DFT results

- Cd2Sn2SeTe3 (No. 160): HSE06 hybrid DFT DOS near EF (about ±0.2 eV) 0.102 states/eV per atom
- BeZn3O4 (I-42m): r2SCAN meta-GGA lowest optical-branch frequency at the BZ center (negative for an imaginary mode) 144.8 1/cm, orientationally averaged electronic relative permittivity εr,∞ 3.891, isotropically averaged refractive index n(λ → ∞) 1.973, linear birefringence (e-ray index minus o-ray index) -0.001
- B19 PtV, +1.5% uniaxial strain parallel to [001]: LAK computed electronic band gap 0.0 eV
- PtSnTiSe6 (No. 149): optB88-vdW (remark: without LO-TO splitting) ω_max(Γ) 220 1/cm
- MoNb4CN4 (P3m1): DFT (PBEsol) volume per atom 11 Å³/atom
- SnAgCa2 (No. 123): DFT (PBEsol) (remark: without LO-TO splitting) ω_max(Γ) 178 1/cm
- LiLaSrSSe2 (No. 63): DFT (PBEsol) bulk modulus 46 GPa
- L12 Pt3Cr: DFT (PBEsol) (remark: doubtful) mean Fermi speed 2.991 10⁵ m/s
- ordered Mg0.25Cd0.75Te (No. 38): r2SCAN meta-GGA computed electronic band gap 1.5 eV
- TiSe2 (No. 186), biaxially strained by +1.6% in the (0001) plane: rVV10 volume per atom 23 Å³/atom [experimental value: unstrained TiSe2 (P-3m1): volume = 21.60 Å³/atom (diffraction)]
- TiSc2N3 (No. 164), lattice parameters set to Sc2HfN3 values: r2SCAN meta-GGA computed electronic band gap 0.0 eV
- Pd2LaAs2 (No. 69): DFT (PBEsol) DOS near EF (about ±0.4 eV) 0.357 states/eV per atom, GH 43.38 GPa, Young's modulus E in the Hill approximation 116.1 GPa, highest phonon frequency at q = 0 for the cell used in the calculation 244.0 1/cm, ν_VRH 0.338, longitudinal sound speed in the polycrystalline material 4.497 km s⁻¹
- AuSr2P (No. 166): PET-OMat-S (machine-learned potential) lowest optical-branch frequency at the BZ center (negative for an imaginary mode) 59.66 1/cm, mean κ_lat (T = 300 K) 1.134 W/(m·K), lattice thermal conductivity perpendicular to the c axis at room temperature 1.214 W/(m·K), lattice thermal conductivity κL along c at room temperature 0.972 W/(m·K), mean κ_lat of the monoisotopic crystal at room temperature 1.134 W/(m·K)
- VTaZn3O8 (No. 36): PET-OMAD-S (machine-learned potential) volume per atom 12 Å³/atom
- In2RuZr6 (No. 189): HSE06 hybrid DFT volume per atom 22 Å³/atom
- La4SiSeS2 (P2/m): AM05 DOS near EF (about ±0.2 eV) 0.429 states/eV per atom